First-principles data

1. cubic P1 Rh1 Ru1 in F-43m, #216: r2SCAN bulk resistivity at room temperature 12.3 uOhm cm
2. trigonal C3 Nb1 Si1 W1 in P3m1, #156, -1.6% biaxial strain in the (10-10) plane: LDA average volume per atom 11.9 A^3/atom
3. trigonal Au2 Cd2 Mg1 Y1 in P-3m1, #164: PET-OMAD-S (machine-learned potential) average volume per atom 20.6 A^3/atom
4. trigonal Ga1 Sc3 Zn2 in P-3m1, #164, +1.6% biaxial strain in the (0001) plane: HSE06 computed band gap 0.00 eV
5. MgInAlSe4 in I-4, +0.5% biaxial strain in the (110) plane: DD-RSH-CAM computed smallest valence-to-conduction band gap at the same k-point 3.353 eV
6. tetragonal Au2 Mg1 Sn1 in P4/mmm, #123: PBEsol (remark: doubtful) average electron speed at the Fermi level 11.26 10⁵ m/s, direction-averaged Drude plasma frequency 8.710 eV, c-axis Drude plasma frequency 9.693 eV, out-of-plane (c-axis) ρλ product 7.093 10⁻¹⁶ Ω m²
7. LiVSe3 in Cm: PBEsol lowest ω_opt(Γ) (< 0 if imaginary) 61.94 cm⁻¹
8. tetragonal Mo1 Nb1 Ta1 W1 in P4mm, #99: HSE06 elastic constant C13 178.3 GPa, elastic constant C33 391.8 GPa, elastic constant C44 44.57 GPa, Poisson's ratio (Hill) 0.380, polycrystalline longitudinal elastic wave velocity vl 4.931 km s⁻¹, vt (polycrystal) 2.170 km s⁻¹
9. monoclinic Co1 Cr1 Cu2 O4 in C2/m, #12, +1.2% biaxial strain in the (001) plane: r2SCAN (remark: doubtful: the run may have ended in a false, metastable or unconverged electronic or spin state) largest normal-mode wavenumber at the simulation cell's Brillouin-zone center 727.4 cm⁻¹, highest spin magnetic moment among all atomic sites 2.536 μB, elastic strain energy 88.77 meV per atom, mean in-plane stress σ∥ (positive = tensile) -3.078 GPa
10. orthorhombic P1 Rb1 Se3 in Immm, #71: SCAN+rVV10 (remark: doubtful) directionally averaged hole effective mass (harmonic mean) 0.747 m₀
11. orthorhombic Ba1 Hf2 O6 Sr1 in Imm2, #44: PBEsol electron effective mass 0.60 m₀
12. tetragonal Ag1 Au1 Pt1 Zn1 in P4mm, #99: PBEsol average volume per atom 15.4 A^3/atom
13. trigonal C4 Cr2 Si1 Ti1 in P3m1, #156: PBEsol+DMFT largest persistent d-electron local moment in the paramagnet 0.227 μB, largest instantaneous d-shell magnetic moment 1.900 μB, quasiparticle mass enhancement 1.236
14. MnIrCoGe in F-43m, at 12 GPa: HISS density of states within about 0.2 eV of the Fermi energy 0.210 states/eV per atom, spin polarization ratio near the Fermi energy 42.57 %, highest spin magnetic moment among all atomic sites 3.897 μB
15. monoclinic Al2 In2 N3 Sb1 in Pm, #6, -1.5% biaxial strain in the (100) plane: HSE06 computed band gap 0.00 eV
16. tetragonal Cu1 Mo1 Zn2 in P4/mmm, #123: r2SCAN+SOC density of states within about 0.2 eV of the Fermi energy 0.312 states/eV per atom, average electron speed at the Fermi level 7.543 10⁵ m/s
17. tetragonal LiO (dilithium peroxide) in P42/mmc, #131: PBEsol ΔEf -1.11 eV per atom; vs expt.: Li2O2 (P63/mmc): formation enthalpy = -151.9 kcal/mol (298 K)
18. monoclinic Al2 Cu2 S1 Se1 Te2 in C2, #5: PET-MAD-S 1.6+D3(BJ) (machine-learned potential) ΔEf -0.60 eV per atom
19. MgPt2Al in I4/mmm: PBEsol Debye temperature (elastic) 319.0 K
20. HfSnSe2Te2 in C2/m, -1% biaxial strain in the (100) plane: rVV10 average volume per atom 29.7 A^3/atom
21. CsTlTe in P3m1: MS2 average volume per atom 45.2 A^3/atom
22. rhombohedral As1 Br1 Se1 in R3m, #160: PET-OMat-S+D3(BJ) (machine-learned potential) (remark: without LO-TO splitting) highest optical phonon frequency at Γ 262 cm⁻¹
23. rhombohedral Ga1 In4 P2 Sb3 in R3m, #160: PBEsol average volume per atom 29.6 A^3/atom
24. tetragonal Si1 Ti1 Zr1 in P4/nmm, #129: PBEsol+DMFT largest persistent d-electron local moment in the paramagnet 0.296 μB, largest instantaneous d-shell magnetic moment 1.655 μB, quasiparticle mass enhancement 1.233
25. monoclinic Cd1 Cu1 I3 in C2/m, #12: r2SCAN+D3(BJ) Hill-averaged shear modulus GH 9.43 GPa, isotropic Young's modulus in the Voigt–Reuss–Hill (VRH) scheme 24.61 GPa, Poisson's ratio (Hill) 0.304
26. FrNa2TaO4 in I-42m: HISS bulk modulus B 41 GPa
27. trigonal Pt1 Se1 Te1 in P-3m1, #164, -2.25% uniaxial strain along [1-100]: optB88-vdW density of states within about 0.2 eV of the Fermi energy 0.396 states/eV per atom, elastic strain energy 3.994 meV per atom, applied uniaxial stress (σ > 0 for tension) -2.305 GPa
28. tetragonal Mg1 O4 Zn3 in I4/mmm, #139: HSE06 computed band gap 3.08 eV; vs expt.: Mg1 O4 Zn3 (alloy, P63mc): band gap = 3.83 eV (film, optical absorption)
29. Zr3C2 in P-3m1, -0.75% biaxial strain in the (11-20) plane: r2SCAN (remark: without LO-TO splitting) highest optical phonon frequency at Γ 567 cm⁻¹
30. ZnInGaTe4 in I-4: r2SCAN average volume per atom 32.5 A^3/atom
31. Ta3Nb in Cmcm: r2SCAN+D3(BJ)-ATM+SOC ΔEf 0.00 eV per atom
32. Ba2MgS3 in Immm: r2SCAN ΔEf -2.01 eV per atom